At the DFT-r2SCAN level, Cs2Np2PO4F7 (space group P2_1/c, no. 14) shows a volume of 16.4 Å^3/atom.
According to DFT-r2SCAN, TlLuC2O6 (space group C2/c, no. 15) has a volume of 14.0 Å^3/atom.
According to DFT-r2SCAN, Sn2NiSc6 (space group P-62m, no. 189) has a volume of 22.0 Å^3/atom.
According to r²SCAN+U, SnMnO3 (space group R-3c, no. 167) has a volume of 11.8 Å^3/atom. In the lab, SnMnO3 (R-3) shows a volume of 12.02 Å³/atom (diffraction).
According to r²SCAN+rVV10, U2YCs3Te6 (space group C2/m, no. 12) has a volume of 40.6 Å^3/atom.
According to r²SCAN+U, CoLi2OF3 (space group P4_1, no. 76) has a volume of 10.1 Å^3/atom.
At the DFT-r2SCAN level, MoZrHf4 (space group C2/m, no. 12) shows a volume of 21.3 Å^3/atom.
According to DFT-r2SCAN, Ti2RuS4 (space group C2/m) has a volume of 16.3 Å^3/atom.
At the r²SCAN+rVV10 level, VSrRbS4 (space group P2_1/m, no. 11) shows a volume of 27.1 Å^3/atom.
According to DFT-r2SCAN, In4Ag8Ba (space group I4/mmm, no. 139) has a volume of 21.5 Å^3/atom.
At the DFT-r2SCAN level, Nb4Ag2O11 (space group R3c, no. 161) shows a volume of 12.2 Å^3/atom. As measured, Nb4Ag2O11 (Cc) has a volume of 12.12 Å³/atom (diffraction).
At the DFT-r2SCAN level, Pd4ZrAs2 (space group P4_2/mnm, no. 136) shows a volume of 16.5 Å^3/atom.
At the DFT-r2SCAN level, AlZn2Ba (space group Cmcm, no. 63) shows a volume of 24.6 Å^3/atom.
At the DFT-r2SCAN level, Li5AtCl4 (space group P3m1, no. 156) shows a volume of 23.4 Å^3/atom.
At the DFT-r2SCAN level, ZrLaBaN3 (space group P2_1/m, no. 11) shows a volume of 17.7 Å^3/atom.
At the r²SCAN+rVV10 level, VTa2Te2Se4 (space group P3m1, no. 156) shows a volume of 24.2 Å^3/atom.
According to DFT-r2SCAN, LaAgAuAl2 (space group I-4m2) has a volume of 21.2 Å^3/atom.
According to DFT-r2SCAN, Rb2SrCr3H12 (space group R-3m) has a volume of 12.7 Å^3/atom.
According to DFT-r2SCAN, Ti6VGa (space group Amm2) has a volume of 16.8 Å^3/atom.
At the DFT-r2SCAN level, InRhZr (space group P-62m, no. 189) shows a volume of 18.8 Å^3/atom.
At the DFT-r2SCAN level, Y5O10Se2Cl3 (space group C2/m, no. 12) shows a volume of 16.1 Å^3/atom.
At the DFT-r2SCAN level, CaAlSi (space group P63/mmc) shows a volume of 22.1 Å^3/atom.
According to DFT-r2SCAN, Ge (space group P4_2/mnm, no. 136) has a volume of 26.0 Å^3/atom. Experimentally, Ge (Fd-3m) has a volume of 22.63 Å³/atom (298 K, diffraction).
At the DFT-r2SCAN level, Al2GaAgSr (space group Imm2, no. 44) shows a volume of 21.5 Å^3/atom.
According to r²SCAN+U, CuNd2BaO5 (space group P4/mbm, no. 127) has a volume of 14.6 Å^3/atom. Measurements on it find a volume of 14.52 Å³/atom (diffraction).
According to DFT-r2SCAN, Mn2NiTe4 (space group Fd-3m, no. 227) has a volume of 25.1 Å^3/atom.
At the DFT-r2SCAN level, ZrLi6KO6 (space group R-3m, no. 166) shows a volume of 10.4 Å^3/atom.
At the DFT-r2SCAN level, CsPF6 (space group R-3m, no. 166) shows a volume of 16.9 Å^3/atom.
At the DFT-r2SCAN level, PuNd6O12 (space group R-3, no. 148) shows a volume of 15.7 Å^3/atom.
At the DFT-r2SCAN level, ErCuS2 (space group Pnma) shows a volume of 20.2 Å^3/atom. When it is measured, the volume is 20.58 Å³/atom (diffraction).
According to r²SCAN+U, Na2CuCO7S (space group P2_1/m, no. 11) has a volume of 12.7 Å^3/atom.
At the r²SCAN+rVV10 level, C6H4CuN6O2 (space group P21/m) shows a volume of 11.5 Å^3/atom. As measured, it has a volume of 11.82 Å³/atom (120 K, diffraction).